First-principles data

Within DFT (PBE), cadmium indium aluminum oxide (CdInAlO4) in R3m, #160 (external pressure of 5 GPa) is found to have a change in volume of -3.154 %.
Within CHGNet 0.3.0 (machine-learned potential), AsTe in Fm-3m, #225 is found to have a volume of 26.0 Å³ per atom.
Al6AsP2Sb3 in Cm, #8 (+1.6% uniaxial strain parallel to [001]) was studied in HSE06@PBE, where its theoretical band gap equals 0.91 eV.
Within SevenNet-0 (machine-learned potential), lead hafnate (PbHfO3) in I4/m, #87 is found to have a volume of 17.7 Å³ per atom. In experiments on PbHfO3 (Pbam), the volume is 14.12 Å³/atom (diffraction).
cadmium zinc selenide (Cd5ZnSe6) in P-3m1, #164 was studied in DFT (PBEsol), where its energy of formation equals -0.45 eV per atom.
Within Tersoff (force field), Si3Ge5 in Pmm2, #25 (under biaxial strain of -0.75% in the (100) plane) is found to have an energy relative to the unstrained cell of 1.440 meV/atom and a mean in-plane stress, positive in tension of -1.446 GPa.
Within SevenNet-l3i5 (machine-learned potential), CO2 in Fm-3m is found to have an energy of formation of 2.07 eV per atom.
Within DFT (PBE), Cs2Sn4Cl5Br5 in Cm, #8 (-2.4% uniaxial strain parallel to [100]) is found to have a lattice constant a of 11.78 Å, a lattice constant b of 15.89 Å, a lattice constant c of 8.447 Å, a density of 3.862 g/cm³, a mean distance to the nearest neighbour of 2.830 Å and a shortest distance from Cs to its first shell of neighbours of 3.670 Å.